crystal; space group; system; theory; EA [eV]; experiment
cuprous iodide; P3m1; 2D form, N = 2 layers; PBEsol+D3(BJ); 2.9; CuI (F-43m): electron affinity = 3 eV
rutile germanium oxide(001); P42/mnm; 8.7 Å slab; DFT (r2SCAN); 6.0; -
GaAlN2; P3m1; (11-20) surface, 7.9 Å film; DFT (LDA); 4.0; -
chalcopyrite silver indium diselenide(110); I-42d; 12.9 Å slab; DFT (PBE); 4.7; -
AlGa2InP4(010); Cm; 3.9 Å slab; DFT (PBEsol); 3.8; -
γ-indium(II) selenide; -; 2D form, N = 2 layers; PBE+D3(BJ); 4.6; InSe (layered, R3m): electron affinity = 4.45 eV (few layers)
rosiaite-type calcium metaantimonate(11-20); -; 7.9 Å slab; PBE+D4; 5.5; -
AlZnScO4(11-20); R3m; 4.9 Å slab; DFT (LDA); 3.6; -